Simulation summary

[DD-r2SCANH+SOC] wurtzite-derived N₃PZn₂: calculated max. energy gap near EF = 4.749 eV, calculated energy gap between occupied and unoccupied states = 4.749 eV; vs experiment: band gap 3.8 eV (powder, 295 K, diffuse reflectance)
[r2SCAN+D3(BJ)-ATM] O₁₂ReSc₆ [R3̄], neutral V(O) defect (3-fold site), simulation box of 38 atoms: calculated max. energy gap near EF = 1.929 eV, calculated energy gap between occupied and unoccupied states = 0.593 eV
[r2SCAN+D3(BJ)] Ga3Al5P2As6 [R3m], In substituting for Al (site 4 of 5), 1 in 15: substitutional energy = 0.6 eV
[DFT (r2SCAN)] BaSr2Fe2O6 [I4/mmm], (101) surface, 7.6 Å film (remark: not the ground state): VBM depth below vacuum = 3.5 eV
[DFT-PBEsol] AgAl₅Ti₄ [P4/mmm], neutral V(Al) defect (site 1 of 3), 40-site supercell, all Δμ = 0 relative to the elemental phases: defect formation energy = 2.8 eV
[DFT-PBEsol] BaSrGe2N4 [I-4]: mean atomic volume = 15 Å^3/atom
[MGGAC] Bi₂FeSc₃Zr₃ [P6̄2m], W(Zr) defect, 11.1% W substitution (remark: doubtful: the cells may differ in a second way, such as a distortion that only some of them made, so their differences needn't come from the stated change): N(E) within ~0.4 eV of EF = 0.842 states/eV per atom
[DFT-PBEsol] SrTiPt2Al [I-4m2]: N(E) within ~0.4 eV of EF = 0.901 states/eV per atom
[optPBE-vdW] Ag₂GeSnTe₄ [Fmm2], neutral Hᵢ defect, simulation box of 32 atoms: N(E) within ~0.4 eV of EF = 0.241 states/eV per atom
[rVV10] AgBrCl [Cm]: calculated Eg = 0.0 eV
[r2SCAN+D3(BJ)] Hf₂Se₃Te [Cm], neutral V(Hf) defect (next to 6 Se), simulation box of 36 atoms: average outward displacement of the defect's nearest neighbors = 0.086 Å, displacement d_max of the most displaced host atom = 0.223 Å
[DFT (r2SCAN)] Al₃In₂N₅ [C2], Ga(Al) defect (site 1 of 2), 1-in-9 replacement: lattice parameter a = 10.24 Å, lattice parameter b = 4.635 Å, lattice constant c = 7.259 Å, average nearest-neighbor distance at the 4-coordinate dopant site = 1.958 Å, volume change per atom = 0.601 %
[hybrid DFT (HSE06)] Ga₄Rh₃ [R3̄m], neutral V(Rh) defect (11-fold site), 28-site supercell, μ_Rh at the Rh-rich limit (remark: doubtful: it includes the strain energy of another functional's geometry): defect formation energy = 1.6 eV
[DFT (r2SCAN)] Hf₄N₇Zr₃ [C2/m], neutral V(Hf) defect (site 2 of 2), 42-site supercell, all Δμ = 0 relative to the elemental phases (remark: doubtful): defect formation energy = 2.5 eV
[DFT (r2SCAN)] Nb3VO8 [C2/m] (remark: doubtful: two programs disagree under PBEsol): E_f = -2.7 eV/atom
[HSEsol] alpha-rubidium azide [I4/mcm]: calculated Eg = 5.5 eV